Calculated properties

SrNiO$_{2}$ (Cmcm, #63) | DFT-r2SCAN | mean atomic volume: 14 Å³/atom; vs measured: volume 14.34 Å³/atom (diffraction)